Computed values

## chalcopyrite CuInSe2 (space group I-42d)
PET-OMat-S (machine-learned potential) results
V/N: 25.4 A^3/atom
experiment: volume = 24.26 Å³/atom (diffraction)

## cubic TaIrSi (space group F-43m), uniaxially strained by -1.5% along [111]
DFT-r2SCAN results
lowest optical phonon frequency at Γ (imaginary shown as negative): 201.7 1/cm

## orthorhombic Ti3TaNb2W3Al3 (space group Imm2), under biaxial strain of +1% in the (001) plane
DFT-r2SCAN results
lattice parameter a: 4.571 Å
length of lattice vector b: 13.71 Å
cell length c: 6.321 Å
density ρ: 9.582 g/cm^3
mean NN distance: 2.775 Å
minimum first-shell coordination distance d_min of Ta: 2.775 Å

## triclinic Cu2Hg2Sc2TeS5 (space group P1)
DFT-PBEsol results
computed VBM–CBM gap: 0.64 eV

## tetragonal KCd2GaSe4 (space group I-4)
DD-r2SCANH results
computed VBM–CBM gap: 1.99 eV

## monoclinic V2MoTe6 (space group C2/m), uniaxially strained by -1.5% along [010]
rVV10 results
strain energy Es: 1.840 meV per atom
σ_uniaxial (tensile > 0): -1.421 GPa

## rhombohedral BaRhAu2 (space group R-3m)
DFT-r2SCAN results
E_form: -0.40 eV atom⁻¹

## cubic YSc3S4 (space group Pm-3m)
DFT-r2SCAN results
remark: doubtful: it includes the strain energy of another functional's geometry
E_form: -2.15 eV atom⁻¹

## rhombohedral Ga2TeSe (space group R-3m)
DFT-PBEsol results
remark: without LO-TO splitting
highest-frequency Γ mode without LO–TO splitting: 165 1/cm

## cubic TiCr2Mn (space group F-43m)
LAK results
remark: doubtful: a missing or small moment may come from starting with too little spin, or none
E_form: 0.47 eV atom⁻¹

## monoclinic Pd2GaAl2 (space group C2/m)
optPBE-vdW results
V/N: 16.6 A^3/atom

## tetragonal FePdCu2 (space group P4mm), uniaxially strained by -2% along [100]
MGGAC results
magnetic moment per atom: 0.83 μB/atom

## MnNiP4 (space group P2/m)
DFT-PBEsol results
lowest optical phonon frequency at Γ (imaginary shown as negative): 197.4 1/cm

## tetragonal MgCdF4 (space group I4_1md)
PET-MAD-S 1.6 (machine-learned potential) results
shear sound speed (polycrystalline): 2.478 km/s
θD from the mean sound velocity: 353.5 K

## rhombohedral LaPdGaZn (space group R3m)
optB88-vdW results
near-Fermi-level density of states (DOS, window half-width ≈ 0.2 eV): 0.885 states/eV per atom
mean Fermi speed: 3.761 10⁵ m/s

## LaAlSe2 (space group Pmn21)
DFT-HSE06 results
shear sound speed (polycrystalline): 2.678 km/s
θD from the mean sound velocity: 304.5 K